{"formula": "orthorhombic Ag₈SnSe₆", "sg": "Pmn2₁, No. 31", "xc": "r2SCAN meta-GGA", "remark": "it relaxed far from the starting structure", "formation energy [eV per atom]": -0.21, "measured": "formation enthalpy = -320 kJ/mol, or -0.221 eV per atom (from the EMF of concentration cells)"}
{"formula": "monoclinic CdSiO₃", "xc": "revPBE+D3", "formation energy [eV per atom]": -2.07, "measured": "formation enthalpy = -1189 kJ/mol (monoclinic, 298 K)"}
{"formula": "C15 LaPt₂", "sg": "Fd3̄m, No. 227", "xc": "MACE-MPA-0 (a learned potential that was trained on PBE), at its own relaxed structure and not DFT's", "formation energy [eV per atom]": -1.09}
{"formula": "ZrSi2", "sg": "Cmcm", "case": "on the r2SCAN structure", "xc": "RPA", "remark": "from hcp Zr", "formation energy [eV per atom]": -0.62, "measured": "formation enthalpy = -159 kJ/mol (C49, 298 K)"}